DFT results

formula  space group  system  functional  remark  result  experimental value
ordered In₀.₅Ga₀.₅P₀.₅Sb₀.₅ (112̄0) surface  No. 156  8.4 Å film  PBE  -  electron affinity 3.8 eV  -
MgHg₂Te₃ (100) surface  No. 119  4.6 Å film  PBEsol  -  surface energy 0.2 J/m2  -
Cr2I5Br  -  sheet  PBEsol  -  largest spin moment on one atom 2.794 μB  -
Zr₂Ga (101) surface  No. 140  4.2 Å film  r2SCAN  -  density of states within about 0.2 eV of the Fermi level 1.247 states/eV per atom  -
PbGe₃Se₄  -  freestanding sheet  PET-OMAD-S (machine-learned potential)  -  energy of mixing from GeSe and PbSe as such sheets 17.74 meV/atom  -
IrCoGeSi (001) surface  No. 4  14.1 Å film  PBEsol  -  surface energy 2.2 J/m2  -
413 MAX phase Ti₄AlN₃  -  point defect O_N (site 2 of 2), 5.56% O  PBEsol  -  lattice constant a 2.967 Å; lattice constant c 23.27 Å; mean distance from the doped site to its 6 nearest neighbours 2.185 Å; change in volume per atom 0.197 %  -
M'-yttrium tantalate  -  -  PBEsol  -  volume 12 Å³/atom  volume = 12.22 Å³/atom (diffraction)
rock-salt PbTe  Fm-3m  (001) surface, 16.4 Å film  HSE06  -  electron affinity 3.7 eV  PbTe (cubic, Fm-3m): electron affinity = 4.6 eV (298 K)
zincblende indium arsenide  -  point defect Se_As, 1 in 16  PET-OMat-S+D3(BJ) (machine-learned potential)  -  substitution energy -0.6 eV  -
SnSiGe2  R3m  (11-20) surface, 8.3 Å film, hydrogen-capped  PET-MAD-S 1.6 (machine-learned potential)  -  surface energy relative to the bulk and H2 molecules 0.330 J/m²  -
ZnTe  F-43m  (110) surface, 13.1 Å film  HSE06@PBE  -  computed band gap 2.3 eV  bulk ZnTe (sphalerite, F-43m): band gap = 2.2 eV
InGa₂As₃ (010) surface  No. 36  7.1 Å film  HSE06@PBE  -  electron affinity 3.6 eV  -
6R-lead iodide  No. 166  freestanding sheet, 2 layers  rev-vdW-DF2  -  ionization energy 6.4 eV  -
BaSrCuO₃ (100) surface  No. 12  13.0 Å film  PBE  doubtful  work function 2.0 eV  -
diniobium carbide  -  (101̄0) surface slab, about 8 Å thick, with Ta for the outermost Nb  r2SCAN  -  density of states within about 0.2 eV of the Fermi level 0.820 states/eV per atom  -
MnTiI₆  No. 146  freestanding sheet, 1 layer  PBE  -  electron affinity 5.1 eV  -
ordered Ge₀.₅Si₀.₅O₂ (010) surface  No. 14  6.6 Å film  HSE06@PBE  -  computed smallest direct gap 4.656 eV  -
Ba₂Sn (010) surface  No. 62  5.7 Å film  PBE  -  surface energy 0.3 J/m2  -
Nb2CSn MAX phase  P63/mmc  neutral Sn vacancy, 32-atom cell  PBEsol  -  density of states within about 0.4 eV of the Fermi level 0.510 states/eV per atom  -
SrFCl (112̄0) surface  No. 194  8.2 Å film  PBEsol  -  mean distance to the nearest neighbour 2.537 Å; distance between the film's outermost nuclei 6.490 Å; shortest distance between two atoms 2.253 Å  -
TiPdSi₂  No. 11  -  PET-OMAD-S (machine-learned potential)  doubtful: it relaxed to a cell whose proportions differ from the given one's by over 8%  bulk modulus 144 GPa  -
indium  No. 194  -  LDA  -  volume 25 Å³/atom  In (I4/mmm): volume = 26.14 Å³/atom (diffraction)
In3GaN4  Cm  Ge substituting for Ga, under +1.2% of biaxial strain in the (001) plane ({10-11} on the underlying hexagonal axes), 1 in 4  LDA  doubtful: it includes the strain energy of another functional's geometry  substitution energy 1.1 eV  -
Ni₃Sn₂Bi₂ (110) surface  No. 12  3.9 Å film  PBEsol  -  surface energy 0.9 J/m2  -
Zr₂TaC₃ (101̄0) surface  No. 164  5.6 Å film  r2SCAN  -  mean distance to the nearest neighbour 2.110 Å; distance between the film's outermost nuclei 4.305 Å; shortest distance between two atoms 2.044 Å  -
CoNiAl₂ (110) surface  No. 123  4.1 Å film  PBE  -  computed band gap 0.0 eV  -
YScIn₂N₄  No. 166  -  HSE06  -  computed widest gap near the Fermi level 2.839 eV; computed gap between filled and empty levels 2.839 eV  -
PbSn₂O₃  No. 129  point defect Bi_Sn (site 2 of 2), 1 in 8  r2SCAN+rVV10  doubtful: it includes the strain energy of another functional's geometry  substitution energy 1.5 eV  -
GaAl₅N₆  No. 146  point defect V_Al⁰ (site 3 of 3), 48-atom cell, from the pure elements  PET-OMat-S (machine-learned potential)  -  formation energy 9.4 eV  -
GaAlO₃  No. 155  -  PBEsol  -  volume 9 Å³/atom  -
Mo3WS4Se4  R3m  sheet, 2 layers  PBE+D3(BJ)  -  cleavage energy 0.6 J/m2  -